Simulation summary

According to r²SCAN, AsO2F (space group C2/m) has a mass density of 4.08 g/cc and a cohesive energy of 3.75 eV/atom.
At the HSEsol level, LiSiP (space group Cmcm) shows a net magnetization of 0.0 μB/atom.
At the r2SCAN+U level, RbCrF3 (space group P3121) shows a volume of 15 Å³ per atom.
According to r²SCAN, L12 Rh3V has a compression modulus of 280 GPa.
At the r2SCAN+rVV10 level, AgLiTe (space group I4/mmm) shows a net magnetization of 0.0 μB/atom.
According to r²SCAN, MgBa4O5 (space group Cmc21) has a rigidity modulus of 20 GPa and an elastic modulus (E) of 52 GPa.
According to r2SCAN+U, TaMnO4 (space group P21/c) (remark: the magnetic order is undecided) has a largest atomic magnetic moment of 3.38 μ_B, a saturation magnetisation μ_0M_s of 0.69 T and a ferromagnetic stabilization energy relative to the lowest competing magnetic order of 0.7 meV per magnetic atom.
According to PBE, CrSbTe (space group P213) has a computed band gap of 0.5 eV.
At the r2SCAN+rVV10 level, VNi2Be3Si (space group P4/nmm) shows a ΔEf of -0.4 eV/atom.
According to r²SCAN, CoFeO5P (space group Imma) has a largest atomic magnetic moment of 3.79 μ_B, a saturation magnetisation μ_0M_s of 0.20 T, an absolute spin polarisation at the Fermi level of 62 % and a ferromagnetic stabilization energy relative to the lowest competing magnetic order of -74 meV per magnetic atom.
At the r²SCAN level, Na6Ge2O7 (space group P-421m) shows a ΔEf of -1.9 eV/atom.
At the r2SCAN+U level, Al2CoNiO6 (space group R3) shows a compression modulus of 232 GPa.
At the PBE level, zirconium monogermanide (space group Pnma) shows a volume of 19 Å³ per atom.
According to r2SCAN+rVV10, Ru2ClF5 (space group C2) has a net magnetization of 0.2 μB/atom.
At the r2SCANh level, Y(IO3)2Cl (space group P-6m2) shows a ΔEf of -1.1 eV/atom.
At the r2SCAN+U level, Na2CoF6 (space group P42/mnm) shows a mass density of 3.16 g/cc and a ΔE vs. competing phases of -61 meV atom⁻¹.
At the r²SCAN level, Os2Ti2Ba3O12 (space group Pn-3m) shows a net magnetization of 0.0 μB/atom.
At the PBE level, Bi2Mg2Ca (space group P-3m1) shows a mass density of 5.48 g/cc, a ΔE vs. competing phases of -115 meV atom⁻¹ and a cohesive energy of 2.55 eV/atom. Measurements on Bi2Mg2Ca (P-3m1) find a density of 5.8 g/cm³ (Al2CaSi2 type, direct density measurement).
According to r²SCAN, MoZnN2 (space group R3m) has a ΔEf of -0.4 eV/atom.
At the PBE level, TiTaOs2 (space group P4/mmm) shows a volume of 16 Å³ per atom.
At the PBE level, Na2ZnSn5 (space group I-42d) shows a ΔEf of -0.1 eV/atom.
According to r²SCAN, Ga6Fe6Sc (space group Immm) has a saturation magnetisation μ_0M_s of 0.84 T and an absolute spin polarisation at the Fermi level of 53 %.
At the rev-vdW-DF2 level, Cu3Te2 (space group R-3m) shows a mass density of 7.48 g/cc, a ΔE vs. competing phases of 19 meV atom⁻¹ and a D(EF) of 0.49 per eV per atom.
At the r²SCAN level, cubic HfO2 (space group Fm-3m) shows a volume of 11 Å³ per atom. As measured, HfO2 (Fm-3m) has a volume of 11.15 Å³/atom (diffraction).